{"compound": "AlB2-type B2Sc", "method": "AM05", "formation energy from the elements [eV per atom]": -0.9, "experiment": "formation enthalpy -307 kJ/mol (298 K, solute-solvent drop calorimetry)"}
{"compound": "BaCaCdP2", "space_group": "No. 36", "method": "GW (G0W0 from r2SCAN)", "calculated energy band gap [eV]": 1.7}
{"compound": "F6HfLiRb", "space_group": "No. 149", "method": "DD-r2SCANH+SOC", "calculated lowest direct band-gap energy E_dir [eV]": 13.45}
{"compound": "HfN4Sc3", "space_group": "No. 65", "method": "r2SCAN", "formation energy from the elements [eV per atom]": -2.2}
{"compound": "YHBrI", "space_group": "P63mc", "system": "at 2 GPa", "method": "evGW@r2SCAN", "calculated energy band gap [eV]": 5.2}
{"compound": "MgSc2SnO6", "space_group": "R3", "method": "r2SCAN", "remark": "doubtful", "direction-averaged hole mass mh (harmonic mean) [m_0]": 8.189}
{"compound": "CsNaHgO2", "space_group": "I4mm", "method": "B3LYP", "calculated lowest direct band-gap energy E_dir [eV]": 3.508}
{"compound": "CoKTe2", "space_group": "No. 160", "method": "r2SCAN", "calculated lowest direct band-gap energy E_dir [eV]": 0.970}
{"compound": "Al2GaLuO6", "space_group": "No. 160", "method": "r2SCAN", "static εr": 15}
{"compound": "Al5AsN2PSb", "space_group": "No. 8", "method": "PET-MAD-S 1.6 (machine-learned potential)", "bulk modulus B [GPa]": 86}
{"compound": "Na2HgSiS4", "space_group": "I-42m", "system": "-1.5% uniaxial strain along [110]", "method": "HSE06", "wavenumber of the lowest-lying optical phonon at the Brillouin zone centre (negative if imaginary) [cm^-1]": 47.42}
{"compound": "Ba4Br5P", "space_group": "No. 71", "method": "LDA", "remark": "doubtful: it includes the strain energy of another functional's geometry", "formation energy from the elements [eV per atom]": -2.3}